r²SCAN run on wurtz-kesterite SnZnLi2S4 finished: calculated smallest direct gap = 2.73 eV; vs experiment: band gap = 2.87 eV (powder, diffuse reflectance)
r²SCAN run on AuCs2IF8 (space group Immm) finished: formation energy = -2.02 eV atom⁻¹
r2SCAN+D4 run on SbNH2Cl8 (space group C2) finished: calculated smallest direct gap = 2.02 eV
r²SCAN run on BiPd3 (space group I4/mmm) finished: formation energy = -0.24 eV atom⁻¹
r²SCAN run on Mn2CH2 (space group P-3m1) finished: magnetic moment = 0.96 μB per atom
r2SCAN+U run on CoK2O3 (space group P-1) finished: mass per unit volume = 3.01 g/cc
r²SCAN run on MnAcO3 (space group Pm-3m) finished: volume per atom = 12.4 Å³/atom
r²SCAN run on ZnCo2Fe (space group Fm-3m) finished: G-modulus = 69.8 GPa, Young's modulus E = 185 GPa
r2SCAN+rVV10 run on Au5Ag3S4 (space group P-1) finished: volume per atom = 22.1 Å³/atom
r²SCAN run on palladium(II) oxychloride (space group I41/amd) finished: mass per unit volume = 4.97 g/cc, decomposition energy ΔE_d (compound minus competing phases) = 26 meV per atom, crystal binding energy relative to isolated atoms = 3.34 eV atom⁻¹
HSE06 run on tetragonal davemaoite (calcium metasilicate) finished: calculated energy gap = 5.98 eV
r²SCAN run on RhScSi (space group Pnma) finished: mass per unit volume = 6.12 g/cc, crystal binding energy relative to isolated atoms = 5.89 eV atom⁻¹, density of states at the Fermi energy = 0.348 per eV per atom